First-principles data

Na3Mo4O13 [Fmm2]
functional: r2SCAN
density: 4.51 g cm⁻³
ΔE vs. competing phases: 60 meV per atom
cohesive energy (E_coh): 5.26 eV/atom
density of states at the Fermi energy: 0.06 per eV per atom

NiSi [Pmmn]
functional: r2SCAN+rVV10
volume per atom: 11.2 Å3/atom
observed: NiSi (Pnma): volume 12.15 Å³/atom (diffraction)

SrZrSe3 [Pnma]
functional: r2SCAN+rVV10
net spin moment: 0.00 Bohr magnetons per atom

Cu2AlCrO4 [P-3m1]
functional: r2SCAN+U
volume per atom: 10.4 Å3/atom

SrCuScS3 [Cmcm]
functional: HSE06
calculated minimum vertical gap between the valence and conduction bands: 2.12 eV

Ba3In2O5F2 [I4/mmm]
functional: r2SCAN
net spin moment: 0.00 Bohr magnetons per atom

LiAg3Te2 [P2_1]
functional: PBE
volume per atom: 23.1 Å3/atom

ordered PdI2.5Br0.5 [C2]
functional: HSE06
calculated electronic band gap: 0.47 eV

RbNaEuNbO5 [P4/nmm]
functional: r2SCAN
largest site-resolved magnetic moment: 6.04 Bohr magnetons
μ_0M_s: 0.00 T
energy by which FM order is favored over the best competing order: -4 meV per magnetic atom

HfMnAs [P4/nmm]
functional: a learned potential, which relaxed it where DFT didn't
equilibrium volume predicted by a machine-learned interatomic potential: 15.73 Å3/atom
MLIP formation energy of the MLIP-relaxed structure: -0.782 eV/atom
MLIP E_hull (MLIP-relaxed structure): 17 meV per atom

KBeSbF6 [P2_1]
functional: r2SCAN
enthalpy of formation: -2.95 eV/atom

Ba2TaMoO6 [Pmma]
functional: r2SCAN
density: 7.82 g cm⁻³
ΔE vs. competing phases: 22 meV per atom
cohesive energy (E_coh): 6.43 eV/atom

ordered Rb0.75K0.25Br [Pm-3m]
functional: r2SCAN
bulk elastic modulus: 14 GPa

Rb2HgSnO4 [P4/mmm]
functional: r2SCANh
calculated electronic band gap: 0.85 eV

Mn2VO6 [P4_2/mnm]
functional: r2SCAN+U
net spin moment: 0.78 Bohr magnetons per atom

Hf3Cd [R3m]
functional: r2SCAN
bulk elastic modulus: 100 GPa

CaSiN2 [P212121]
functional: r2SCAN
volume per atom: 12.3 Å3/atom
observed: CaSiN2 (Pbca): volume 12.11 Å³/atom (150 K, diffraction)

Cs4Co2Fe2O9 [P-3]
functional: r2SCAN
density: 4.20 g cm⁻³
cohesive energy (E_coh): 4.33 eV/atom

LiMnOCl [C2/m]
functional: r2SCAN
largest site-resolved magnetic moment: 3.98 Bohr magnetons
μ_0M_s: 0.00 T
energy by which FM order is favored over the best competing order: -103.2 meV per magnetic atom

PbS [P4/nmm]
functional: HSE06
calculated electronic band gap: 1.11 eV
observed: PbS (Fm-3m): band gap 0.41 eV (direct)

NaTaCrH6 [F-43m]
functional: PBE
enthalpy of formation: -0.03 eV/atom

SrEuAs2 [P-62m]
functional: r2SCAN+rVV10
remark: the magnetic order is undecided
largest site-resolved magnetic moment: 6.73 Bohr magnetons
μ_0M_s: 0.68 T
magnitude of the spin polarization at the Fermi level: 79 %
energy by which FM order is favored over the best competing order: 0.0 meV per magnetic atom

RbCuF4 [Immm]
functional: r2SCAN
enthalpy of formation: -2.18 eV/atom

CsKTe [Pnma]
functional: r2SCAN
density: 3.58 g cm⁻³
ΔE vs. competing phases: -31 meV per atom
cohesive energy (E_coh): 2.53 eV/atom